First-principles data

crystal	symmetry	case	theory	remark	result	measured
KV3F10	P63mc	-	PBE+U	-	cell length a 7.139 angstrom; lattice parameter c 10.53 angstrom	-
CsCl-type NiMn	-	-	PBE	-	V/N 12.5 Å^3/atom	volume = 13.23 Å³/atom (diffraction)
nickeline (NiAs)	P63/mmc	-	PBE	-	E_f -0.28 eV atom⁻¹	formation enthalpy = -72 kJ/mol (hexagonal, 298 K)
InBNAs	R3m, #160	-	PET-OMat-S (machine-learned potential)	-	Voigt–Reuss–Hill shear modulus 50.45 GPa; VRH Young's modulus 131.2 GPa; C11 202.7 GPa; C12 63.95 GPa; C13 50.89 GPa; C33 251.6 GPa	-
BaSrHfTiO6	F-43m, #216	(001)-plane biaxial strain: -1.5%	MACE-MPA-0 (machine-learned potential)	-	V/N 13.3 Å^3/atom	-
Sr3ZrTi2O9	P4/mmm, #123	ε_biax = +3% in the (001) plane, all other strains zero	PET-OMAD-S (machine-learned potential)	-	elastic strain energy 26.86 meV atom⁻¹; avg. in-plane stress (+ = tension) 10.54 GPa	-
Sr2LaTaO6	Pmm2, #25	-	PBEsol	doubtful	hole conductivity effective mass (directional harmonic mean) 2.715 m0	-
In2AlP2Sb	Imm2, #44	-	PET-MAD-S 1.6 (machine-learned potential)	without LO-TO splitting	maximum zone-center phonon frequency (no LO-TO splitting) 367 cm-1	-
SrCaFeTaO6	F-43m, #216	-	PBEsol	-	E_f -2.63 eV atom⁻¹	-
Hf2ZrTiS8	P2/m, #10	+1.12% shear deformation between [010] and [001]	LDA	-	elastic strain energy 0.135 meV atom⁻¹; shear stress component 0.198 GPa	-
Ru (ruthenium metal)	I4/mmm, #139	-	r2SCAN	-	density of states within about 0.4 eV of the Fermi energy 1.929 states/eV per atom	-
MgZnO2	P4/mmm	-3% uniaxial strain along [100]	PET-OMat-S (machine-learned potential)	-	elastic strain energy 7.155 meV atom⁻¹; applied uniaxial stress (σ > 0 for tension) -7.932 GPa	-
WMoSe6	Pmma, #51	-	PBE+D3(BJ)	-	cell length a 9.241 angstrom; b-axis length 9.203 angstrom; lattice parameter c 6.036 angstrom; density 4.876 g/cm³; average nearest-neighbor distance ⟨dNN⟩ 2.345 angstrom; minimum first-shell coordination distance d_min of Mo 2.245 angstrom	-
Te3O4	Pmmm	-	HSE06	-	calculated smallest direct gap 0.760 eV	-
TaPd3	Fmmm	on the lattice of VPd3	r2SCAN	-	density of states within about 0.4 eV of the Fermi energy 0.349 states/eV per atom	-
fcc nickel	-	-	PBE	-	density of states within about 0.2 eV of the Fermi energy 1.687 states/eV per atom; average band velocity magnitude at EF 2.863 10⁵ m/s; spin polarisation in the vicinity of the Fermi level -79.72 %; largest atomic spin magnetic moment 0.679 μB	ordered moment = 0.6 μB (for Ni, reduced to saturation at 0 K)
Ag3Cu3Sn2	Pmm2, #25	-	PBE	-	longest center-to-vertex distance in the Cu coordination polyhedron 3.221 angstrom	-
rock-salt titanium mononitride	Fm-3m, #225	(110)-plane biaxial strain: +1%	GFN1-xTB (tight binding)	-	V/N 9.3 Å^3/atom	unstrained TiN (Fm-3m): volume = 9.49 Å³/atom (diffraction)
Na3NbO8	I-42m, #121	-	PBE	-	minimum optical phonon frequency ω_min at the Γ point (imaginary modes negative) -48.79 cm-1; average electronic part of the relative permittivity 2.785; direction-averaged n(0) 1.669; signed birefringence (nε − nω) 0.032	-
Rb3Ni2F7	I4/mmm, #139	-	PBE+U	-	net magnetization 0.00 μB per atom	-
Al4PSb2As	Pmm2	at 2 GPa	PET-MAD-S 1.6 (machine-learned potential)	-	V/N 24.6 Å^3/atom	-
CuNi	R-3m, #166	at the lattice parameters of PdNi	rVV10	-	average band velocity magnitude at EF 2.947 10⁵ m/s; largest atomic spin magnetic moment 0.194 μB	-
rock-salt GeSe	Fm-3m	at 4 GPa	AM05	-	V/N 21.2 Å^3/atom	GeSe (Pnma) at ambient pressure: volume = 22.91 Å³/atom (diffraction)
Sn3Ge8Si3	Cm, #8	+0.75% [001] uniaxial strain	PBE	-	cell length a 13.77 angstrom; b-axis length 4.138 angstrom; lattice parameter c 12.63 angstrom; density 4.741 g/cm³; average nearest-neighbor distance ⟨dNN⟩ 2.498 angstrom; minimum first-shell coordination distance d_min of Sn 2.591 angstrom	-